First-principles data

Calculations on La2CuAl (space group P21/m) with r²SCAN yield an absorption of a small sphere in water (400 to 700 nm) of 19 μm²/μm³ and an absorption of a small sphere in water (700 to 1350 nm) of 4.3 μm²/μm³.
With r²SCAN, we obtain for YRh2P (space group Cmcm) a states at the Fermi level per eV per atom of its element (Y 4d) of 0.41, a states at the Fermi level per eV per atom of its element (Rh 4d) of 0.36 and a states at the Fermi level per eV per atom of its element (P 3p) of 0.23.
With r²SCAN, we obtain for Mg2Pt3In2 (space group R-3m) a formation energy of -0.71 eV/atom.
With r²SCAN shifted to the HSE06 gap, we obtain for LiAg2PuO4 (space group P2/m) a computed onset above band gap of 0.54 eV, an onset of direct absorption at 10 per μm of 3.41 eV, a direct absorption at 589 nm of 0.00 per μm and an efficiency of an ideal solar cell 0.5 μm thick by direct absorption of 4.7 %.
With r²SCAN+rVV10, we obtain for RbK2SeF (space group P4/mmm) a mean electron effective mass of 0.32 m_e.
With r²SCAN, we obtain for Ni12SnSb3 (space group P4/mmm) a colour CIELAB (L*) of 81, a colour CIELAB (a*) of 1, a colour CIELAB (b*) of 12 and a colour CIELAB (C*) of 12.
Calculations on C18H17ClFNOS (space group P21) with r²SCAN+rVV10 yield a nearest neighbours (C–Cl) of 1.73 Å and a nearest neighbours (C–S) of 1.80 Å.
With r²SCAN, we obtain for Eu(BH4)2 (space group Pbcn) a volume of 9.6 Å³/atom.
With r²SCAN+U shifted to the HSE06 gap, we obtain for ZnNiGeO4 (space group P4122) a refractive index at long wavelengths of 1.96, an electronic permittivity of 3.83, a refractive index at 589 nm of 2.00, a birefringence at long wavelengths of 0.001, a birefringence at 589 nm of 0.001 and a Abbe number of 35.
With r²SCAN, we obtain for AgAu6Ga (space group P4/mmm) a states at the Fermi level of 0.32 per eV per atom.
With r²SCAN, we obtain for Sr3Pd2Sn3 (space group C2/m) a field gradient Vzz (Pd) of 13.8 ×10²¹ V/m², a field gradient's asymmetry (Pd) of 0.56, a quadrupole coupling size (Pd) of 221 MHz and a highest NQR line (Pd) of 62.9 MHz.
With r²SCAN, we obtain for Tm3Rh3Ga8 (space group Immm) (remark: metallic, and in good metals electrons carry most of the heat) a bulk over shear modulus of 2.05, a longitudinal sound speed of 4.37 km/s, a transverse sound speed of 2.37 km/s, a mean sound speed of 2.65 km/s, a Debye temperature of 304 K and a minimum lattice thermal conductivity of 0.75 W/(m K).
With r²SCAN, we obtain for Li2InSn (space group Pmmn) a unscreened plasma energy of free electrons of 5.92 eV, a least unscreened plasma energy over polarisations of 4.58 eV, a lowest plasmon of 12.07 eV, a plasmonic quality −ε1/ε2 at 633 nm of 0.60, a sunlight absorbed by an opaque piece of 29 % and a daylight through a 10 nm film of 21 %.
Calculations on LiSb4F13 (space group I-4) with r²SCAN yield a volume of 14.7 Å³/atom.
With r²SCAN+U, we obtain for CuMgPdF6 (space group P42nm) a field gradient Vzz (Cu) of 31.0 ×10²¹ V/m², a field gradient's asymmetry (Cu) of 0.19, a quadrupole coupling size (Cu) of 165 MHz, a highest NQR line (Cu) of 82.9 MHz, a field gradient Vzz (Mg) of -0.98 ×10²¹ V/m² and a field gradient's asymmetry (Mg) of 0.87.
With r²SCAN, we obtain for MgNi6Al5 (space group Immm) an elastic constant (C44) of 122 GPa, an elastic constant (C55) of 36.3 GPa and an elastic constant (C66) of 124 GPa.
With HSE, we obtain for ThOBr (space group R-3m) a computed least direct gap of 1.44 eV, a computed band gap with spin-orbit coupling of 1.41 eV and a computed least direct gap with spin-orbit coupling of 1.45 eV.
Calculations on TiZn3 (space group Pmmn) with r²SCAN yield a volume of 14.8 Å³/atom. In experiments on TiZn3 (Pm-3m), the volume is 15.20 Å³/atom (diffraction).
Calculations on BaRhV2O8 (space group P-3) with r²SCAN yield an electron mass (in the ab plane) of 14 m_e.
With r²SCAN, we obtain for D022 VPt3 a unscreened plasma energy of free electrons of 4.58 eV, a least unscreened plasma energy over polarisations of 3.98 eV, a sunlight absorbed by an opaque piece of 34 %, a daylight through a 10 nm film of 11 %, a width of hyperbolic range of 0.00 eV and a mean interband ε2 from 800 to 2500 nm of 57.
Calculations on BaPt2CuZn4 (space group R-3m) with r²SCAN yield an electrons per atom (filled shells, Zn 3d) of 10 and a band centre from the Fermi level (filled shells, Zn 3d) of -7.47 eV.
Calculations on Sc3FeCo2 (space group P4/mmm) with r²SCAN yield a mean interband ε2 from 800 to 2500 nm of 17.
Calculations on C13H10Cl2N2O (space group P-1) with r²SCAN+rVV10 yield an electrons per atom (filled shells, C 2p) of 2.6, a band centre from the valence band top (filled shells, C 2p) of -5.06 eV, an electrons per atom (filled shells, H 1s) of 0.6, a band centre from the valence band top (filled shells, H 1s) of -5.20 eV, an electrons per atom (filled shells, O 2p) of 4.6 and a band centre from the valence band top (filled shells, O 2p) of -3.55 eV.
With r²SCAN, we obtain for Sc2PtGa3 (space group Fmmm) a mean Bader basin volume (Sc) of 11.3 Å³, a mean Bader basin volume (Pt) of 26.0 Å³ and a mean Bader basin volume (Ga) of 18.7 Å³.